Computed values

1. GeSi (#187), [112̄0] axis strained uniaxially by +0.8%: PET-OMat-S (machine-learned potential) volume 22 Å³ per atom
2. Co₃Fe₃Ga₂Ir₂ (#99): MACE-MPA-0 (machine-learned potential) formation energy -0.2 eV per atom
3. AlInSb₂ (#115), (001) in-plane biaxial strain of -2.25%, no out-of-plane cell relaxation: GGA-PBEsol lowest optical phonon at the zone centre (negative if imaginary) 39.13 cm⁻¹
4. YI3, sheet: HSE ionization potential 7.3 eV
5. Fe5Ni3 (Im-3m): LDA density of states within about 0.2 eV of the Fermi level 1.584 states/eV per atom, spin polarisation near the Fermi level -76.62 %, largest spin moment on one atom 2.633 μB
6. CaO₉Sr₂Ti₃ (#123), external pressure of 3 GPa: rigid-ion Morse (force field) volume 12 Å³ per atom
7. BInNP (#156): MACE-MPA-0 (machine-learned potential) lowest optical phonon at the zone centre (negative if imaginary) 96.37 cm⁻¹
8. TiRuO3 (R-3): revTPSS computed band gap 0.3 eV
9. rock-salt ZrC (Fm-3m), +0.8% biaxial strain in the (110) plane: r²SCAN volume 13 Å³ per atom [measured: unstrained ZrC (Fm-3m): volume = 12.98 Å³/atom (298 K, diffraction)]
10. GeSe₃Zn₂ (#156), lattice fixed to that of Zn₂GeS₃: rev-vdW-DF2 computed band gap 0.3 eV
11. RhRu₂ (#15), uniaxially strained by +2.4% along [001], zero transverse strain: r²SCAN density of states within about 0.2 eV of the Fermi level 0.887 states/eV per atom, energy relative to the unstrained cell 12.06 meV/atom, uniaxial stress, positive in tension 11.90 GPa
12. In2ClBr, sheet: GGA-PBEsol hole mass (harmonic mean over directions) 0.550 m_e
13. Ge₆STe₅ (#1), +1% biaxial strain parallel to (001): GGA-PBEsol hole mass (harmonic mean over directions) 0.170 m_e
14. Cu₂SnS₃ (dicopper tin trisulfide) (#8), [100] axis strained uniaxially by -1%: r²SCAN longest distance from S to its first shell of neighbours 2.523 Å, mean transverse strain 0.359 %
15. orthorhombic indium vanadate: r²SCAN net magnetic moment 0.0 μB per atom
16. Ge₄SeSn₃Te₆ (#8), -3% biaxial strain parallel to (001): r²SCAN longest distance from Se to its first shell of neighbours 3.328 Å, strain normal to the (001) plane 4.333 %